Calculated properties

formula, symmetry, case, theory, remark, result, measured
Ti, P6/mmm, +1.5% uniaxial strain along [0001], MEAM (force field), -, atomic volume 17.9 Å^3/atom, unstrained Ti (P63/mmc): volume = 17.66 Å³/atom (diffraction)
tetragonal NbLaCaBaO6, I-4, -, r2SCAN, doubtful: the cell and its end members may not have kept one structure, formation energy referenced to the I4/m phases of Ba2LaNbO6 and Ca2LaNbO6 -8.584 meV per atom, -
rhombohedral Sc4Ba3O9, R-3, +4.5% isotropic strain within the (11-20) plane, DD-r2SCANH, -, "calculated direct gap Eg,dir 5.766 eV", -
triclinic PbIn2CaIBr5, P1, -, HSE06, -, calculated bandgap 3.68 eV, -
trigonal Ni2LaSrSb2, P-3m1, -, HSE06, -, lowest q = 0 optical phonon frequency ν_opt (minus sign if imaginary) 70.62 cm-1, -
Mg2EuAs2, P-3m1, -, PBEsol, without LO-TO splitting, maximum zone-center phonon frequency (no LO-TO splitting) 272 cm-1, -
cubic In4Ni3Cu, Im-3m, -, HSE12, -, calculated bandgap 0.00 eV, -
orthorhombic TiZn2O4, Imma, -, r2SCAN+rVV10, -, atomic volume 10.7 Å^3/atom, TiZn2O4 (P4322): volume = 10.81 Å³/atom (diffraction)